Simulation summary

orthorhombic EuPt<sub>2</sub>Sn<sub>3</sub> [Cmcm] by PBE+U -> lattice parameter a 10.36 Å, lattice constant b 9.270 Å, cell length c 5.727 Å
orthorhombic potassium bismuth sulfide [Imma] by r2SCAN -> enthalpy of formation -0.80 eV per atom
trigonal Si<sub>3</sub>Ge<sub>2</sub>Sn [P3m1], ε = +2% along [1-100], all other strain components zero by PBE -> DOS within ~0.2 eV of E<sub>F</sub> 0.058 states/eV per atom, strain-induced change in total energy 3.390 meV per atom, tension-positive uniaxial stress 2.403 GPa
Sr2TiMoO6 [P4/mmm, #123] by MACE-MPA-0 (machine-learned potential) -> Hill-averaged shear modulus G<sub>H</sub> 79.72 GPa, Hill-averaged Young's modulus 206.0 GPa, C11 277.0 GPa, C12 111.8 GPa, C13 103.8 GPa, C33 293.5 GPa
orthorhombic W<sub>2</sub>Mo [Fmmm], +3% axial strain in the [100] direction by EAM (force field) -> V/N 16.0 Å3/atom
trigonal W<sub>2</sub>Mo<sub>2</sub>S<sub>5</sub>Se<sub>3</sub> [P3m1], biaxially strained by +3.6% in the (0001) plane by PET-MAD-S 1.6+D3(BJ) (machine-learned potential) -> V/N 20.0 Å3/atom
Zn3Se2Te [Imm2] by Stillinger-Weber (force field) -> V/N 24.7 Å3/atom
epsilon-Cu<sub>3</sub>Sn [Pmmn], biaxially strained by +1.2% in the (001) plane by PBEsol -> lattice parameter a 4.315 Å, lattice constant b 5.509 Å, cell length c 4.701 Å, ρ<sub>calc</sub> 9.194 g/cc, average nearest-neighbor distance ⟨d<sub>NN</sub>⟩ 2.603 Å, shortest Sn–neighbor distance in the first coordination shell 2.705 Å [measured: Cu3Sn (Pmmn): a = 4.32, b = 5.49, c = 4.74 Å (diffraction, on the paper's own axes); unstrained Cu3Sn (orthorhombic Cu3Ti type, Pmmn): density = 8.9 g/cm³]